| Formula | Symmetry | System | Method | Remark | Result | lab value |
|---|---|---|---|---|---|---|
| Mn | Im3̄m, #229 | - | Meep, on r2SCAN | - | wire-grid extinction ratio at 248 nm 29.6 dB; wire-grid transmittance at 248 nm 51 % | - |
| PbZn2O4 | Imma | - | Boltzmann equation in the hybrid HSE06 | - | share of the lattice thermal conductivity that is tunnelling between modes at 300 K by the Boltzmann equation in HSE06 5.00 %; ratio of the best direction's lattice thermal conductivity to the worst's at 300 K by the Boltzmann equation in HSE06 1.12; lattice thermal conductivity in its worst direction at 300 K by the Boltzmann equation in HSE06 7.94 W/(m K); mean width of the phonons, as a share of their frequency, at 300 K by the Boltzmann equation in HSE06 3.40 %; mean lattice thermal conductivity at 300 K by the Boltzmann equation in HSE06 8.52 W/(m K); mean lattice thermal conductivity in HSE06 at 300 K in grains of 20 nm 2.61 W/(m K) | - |
| Cd₃(TeO₃)₂Cl₂ | C2/m, #12 | - | r2SCAN+D4 | - | magnetic moment 0.00 μB per atom | - |
| perovskite GdGaO₃ | - | - | DFT-HSE06 | without scattering by spins | lattice thermal conductivity along a at 300 K by the Boltzmann equation in HSE06 5.78 W/(m K); lattice thermal conductivity along b at 300 K by the Boltzmann equation in HSE06 6.71 W/(m K); lattice thermal conductivity along c at 300 K by the Boltzmann equation in HSE06 6.90 W/(m K); mean lattice thermal conductivity with one isotope of each element at 300 K by the Boltzmann equation in HSE06 6.52 W/(m K); lattice thermal conductivity in its best direction at 300 K by the Boltzmann equation in HSE06 6.90 W/(m K) | - |
| InAl2N3 | Cmc21 | - | a fit to the RPA's screening (on r2SCAN's bands) | - | inverse range of the screening 1.38 Å⁻¹ | - |
| K₂Cu₃Ge₅O₁₄ | P1̄, #2 | - | r2SCAN+U | without scattering by spins | lattice thermal conductivity along a at 300 K by the Boltzmann equation in r2SCAN+U 1.87 W/(m K); lattice thermal conductivity along b at 300 K by the Boltzmann equation in r2SCAN+U 2.07 W/(m K); lattice thermal conductivity along c at 300 K by the Boltzmann equation in r2SCAN+U 2.14 W/(m K); lattice thermal conductivity in its best direction at 300 K by the Boltzmann equation in r2SCAN+U 3.12 W/(m K); mean lattice thermal conductivity with one isotope of each element at 300 K by the Boltzmann equation in r2SCAN+U 2.27 W/(m K) | - |
| Ge2Te3 | C2/m | - | DFT-r2SCAN | - | volume 38.1 Å³ per atom | - |
| vacancy-ordered double perovskite Rb₂PtCl₆ | - | - | DFT-HSE06 | - | formation energy -1.36 eV per atom | formation enthalpy -1245.6 kJ/mol (298 K) |
| La3In4Ge | I4/mcm | - | DFT-r2SCAN | - | phonon-limited resistivity at 300 K 161.0 μΩ cm | - |
| Al6IrO12 | R-3 | - | DFT-r2SCAN | - | shear modulus 120 GPa; Young's modulus 309 GPa | - |
| RbLuZnSe₃ | Cmcm, #63 | - | r2SCANh | - | formation energy -1.65 eV per atom | - |
| AgTe₅ | P1̄, #2 | - | r2SCAN+rVV10 | - | shear modulus 17 GPa; Young's modulus 45 GPa | - |
| Cd₃Hf₂O₇ | Cmc2₁, #36 | - | Boltzmann equation in r2SCAN | - | share of the lattice thermal conductivity that is tunnelling between modes at 300 K by the Boltzmann equation in r2SCAN 18.17 %; ratio of the best direction's lattice thermal conductivity to the worst's at 300 K by the Boltzmann equation in r2SCAN 1.15; lattice thermal conductivity in r2SCAN at 300 K in the worst direction 2.54 W/(m K); mean width of the phonons, as a share of their frequency, at 300 K by the Boltzmann equation in r2SCAN 3.11 %; mean lattice thermal conductivity at 300 K by the Boltzmann equation in r2SCAN 2.79 W/(m K) | - |
| Ta₅Ga₂As | I4/mcm, #140 | - | r2SCAN+rVV10 | - | density 14.22 g/cm³; energy above competing phases -5 meV/atom; cohesive energy 6.73 eV/atom; states at Fermi level 0.19 per eV per atom | - |
| Ag₃Sb | Pmmn, #59 | - | DFT-r2SCAN | - | theoretical band gap 0.00 eV | Ag3Sb (phase not stated): band gap 0 eV (metallic, no gap) |
| Li₂Mg₅Si₄O₁₄ | P1̄, #2 | spin polarisation off | r2SCAN+U | - | formation energy -3.03 eV per atom | - |
| ScPt₂ | I4₁/amd, #141 | - | DFT-r2SCAN | - | formation energy -1.22 eV per atom | - |
| rock salt ThN | Fm3̄m, #225 | - | time-dependent r2SCAN | - | main peak of electron energy loss by TDDFT 32.6 eV | - |
| CdSbS2Cl | Pnma | - | r2SCAN+rVV10 | - | magnetic moment 0.00 μB per atom | - |
| Cu₂HgSiTe₂Se₂(0 0 1) | Fmm2, #42 | - | r2SCAN+rVV10 | may be polar | surface energy 0.83 J/m² | - |
| 1T-PtS₂ | - | - | PBEsol, with HSE06's band energies | - | weighted electron mobility, the mobility times the density-of-states mass to the power 3/2 640 cm²/(V s); electron mobility along c, where the crystal is tetragonal, trigonal or hexagonal 320 cm²/(V s) | - |
| AgAlSeS | Cc, #9 | - | HSE06+D3 | - | formation energy -0.79 eV per atom | - |
| BaCu₄TiO(PO₄)₄ | P42₁2, #90 | - | r2SCAN+U | - | density 4.21 g/cm³; energy above competing phases -18 meV/atom | - |
| HfNi₂Al₅(0 0 1) | I4/mmm, #139 | spin polarisation off | r2SCAN+rVV10 | - | surface energy 2.26 J/m² | - |
| wurtzite LiBr | - | - | G₀W₀@r2SCAN | - | electrons' onset of fast impact ionisation by G0W0 11.89 eV; theoretical band gap by G0W0, as the ionisation rates use it 7.97 eV; holes' onset of fast impact ionisation by G0W0 13.0 eV; lifetime of electrons 15 eV above the conduction bottom by G0W0 1.55 fs | LiBr (Fm-3m): band gap 7.6 eV |
| K₂Zn₃S₄ | Ibam, #72 | - | DFT-HSE06 | - | theoretical least direct gap 3.81 eV | K2Zn3S4 (P2/c): band gap 3.7 eV (powder, diffuse reflectance) |
| KNdMnWO₆ | P2₁, #4 | - | r2SCAN+U | - | formation energy -2.67 eV per atom | - |
| Zr4N5 | C2/m | - | r2SCAN, for the best-conducting or the mean polarisation | above a zero of ε1 at 1.49 eV that is too damped to count | energy of the lowest plasmon for the best-conducting or the mean polarisation 14.90 eV | - |
| W₂O₃I₄(0 0 1) | C2/m, #12 | - | r2SCAN+D4 | - | surface energy 0.10 J/m² | - |
| CeCdTl | P6₃/mmc, #194 | - | DFT-r2SCAN | - | density 9.26 g/cm³; energy above competing phases 44 meV/atom; cohesive energy 2.77 eV/atom; states at Fermi level 0.53 per eV per atom | - |
| Cd2SnSiP4 | I-4 | - | Boltzmann equation in r2SCAN | - | share of the lattice thermal conductivity that is tunnelling between modes at 300 K by the Boltzmann equation in r2SCAN 0.47 %; ratio of the best direction's lattice thermal conductivity to the worst's at 300 K by the Boltzmann equation in r2SCAN 1.15; lattice thermal conductivity in its worst direction at 300 K by the Boltzmann equation in r2SCAN 11.05 W/(m K); mean width of the phonons, as a share of their frequency, in r2SCAN at 300 K 1.0 %; mean lattice thermal conductivity in r2SCAN at 300 K 12.12 W/(m K) | - |
| double perovskite Ba₂LuTaO₆ | - | - | r2SCAN0 | - | formation energy -3.53 eV per atom | - |